Calculated properties

## Ga2TeSe (P3m1)
PBE+D3(BJ) results
length of lattice vector a: 3.937 Å
c-axis length: 16.16 Å
ρ: 5.299 g cm⁻³
mean nearest-neighbour (NN) spacing: 2.517 Å
average spacing between adjacent layers: 8.079 Å

## ordered Sn<sub>0.5</sub>Ge<sub>0.5</sub>O<sub>2</sub> (Pmn2<sub>1</sub>)
DFT-PBE results
length of lattice vector a: 3.082 Å
unit-cell parameter b: 9.330 Å
c-axis length: 4.631 Å

## NbAlO<sub>4</sub> (I-4m2)
DFT-r2SCAN results
length of lattice vector a: 3.803 Å
c-axis length: 9.462 Å
ρ: 4.462 g cm⁻³
mean nearest-neighbour (NN) spacing: 1.924 Å
avg. distance from Al to its 6 NNs: 1.926 Å

## SnSi<sub>2</sub>Ge<sub>3</sub> (Imm2)
DFT (LDA) results
length of lattice vector a: 4.009 Å
unit-cell parameter b: 12.01 Å
c-axis length: 5.674 Å
ρ: 4.774 g cm⁻³
mean nearest-neighbour (NN) spacing: 2.408 Å
d<sub>min</sub> (non-H atoms only): 2.373 Å

## G-phase Al<sub>12</sub>Mn, substitutional Ge on the Al site, 1 in 24
DFT-r2SCAN results
length of lattice vector a: 7.413 Å
average bond length at the dopant site (11 nearest neighbors): 2.775 Å
volume change per atom: 0.211 %

## BaCdPF (P4/nmm)
DFT-r2SCAN results
length of lattice vector a: 4.347 Å
c-axis length: 9.527 Å
experiment: a = 4.33 Å (powder)

## TiHfGe<sub>2</sub>Si<sub>2</sub> (F222)
DFT-PBE results
length of lattice vector a: 5.043 Å
unit-cell parameter b: 8.626 Å
c-axis length: 8.914 Å

## SnGe (P63mc), Sb substituting for Ge, 5.56% Sb
DFT-PBE results
length of lattice vector a: 4.421 Å
c-axis length: 7.184 Å
average bond length at the dopant site (4 nearest neighbors): 2.881 Å
volume change per atom: 1.889 %

## titanite-type MnSi<sub>2</sub>O<sub>5</sub>, substitutional Ga on the Si site (4-fold site), 1 in 8
DFT-PBEsol results
length of lattice vector a: 6.845 Å
unit-cell parameter b: 8.001 Å
c-axis length: 6.749 Å
average bond length at the dopant site (4 nearest neighbors): 1.815 Å
volume change per atom: 3.772 %

## MoSeTe (Cm), As substituting for Te (site 4 of 4), 25% As
rev-vdW-DF2 results
length of lattice vector a: 27.14 Å
unit-cell parameter b: 3.405 Å
c-axis length: 5.872 Å
average bond length at the dopant site (3 nearest neighbors): 2.522 Å
volume change per atom: -3.710 %

## Bi<sub>2</sub>Sb<sub>2</sub>Se<sub>3</sub>Te<sub>3</sub> (R3m)
rVV10 results
length of lattice vector a: 4.307 Å
c-axis length: 59.75 Å

## ordered Ge<sub>0.5</sub>Si<sub>0.5</sub>O<sub>2</sub> (C2), substitutional N on the O site (site 2 of 5), 1 in 24
DFT-PBE results
length of lattice vector a: 9.106 Å
unit-cell parameter b: 5.069 Å
c-axis length: 9.052 Å
average bond length at the dopant site (2 nearest neighbors): 1.852 Å
volume change per atom: 0.454 %

## Zn<sub>3</sub>Cd<sub>3</sub>S<sub>5</sub>Te (P3m1), substitutional Al on the Zn site (site 1 of 3), 1 in 9
DFT-PBE results
length of lattice vector a: 4.129 Å
c-axis length: 20.22 Å
average bond length at the dopant site (4 nearest neighbors): 2.348 Å
volume change per atom: 1.104 %

## Cd2Zn2S3Se (P3m1), Al substituting for Cd (next to 1 S and 3 Se), 1 in 8
DFT-PBEsol results
length of lattice vector a: 3.970 Å
c-axis length: 13.23 Å
average bond length at the dopant site (4 nearest neighbors): 2.387 Å
volume change per atom: -0.060 %

## NbTaLi<sub>2</sub>O<sub>6</sub> (R3), substitutional Zr on the Nb site, 1 in 4
DFT-PBE results
length of lattice vector a: 5.206 Å
c-axis length: 14.05 Å
average bond length at the dopant site (6 nearest neighbors): 2.098 Å
volume change per atom: 1.341 %

## tetragonal perovskite TiPbO<sub>3</sub>
DFT-PBE results
length of lattice vector a: 3.842 Å
c-axis length: 4.760 Å
ρ: 7.163 g cm⁻³
mean nearest-neighbour (NN) spacing: 1.993 Å
avg. distance from Pb to its 4 NNs: 2.488 Å
experiment: a = 3.904, c = 4.151 Å (tetragonal), density = 7.9 g/cm³ (single crystal)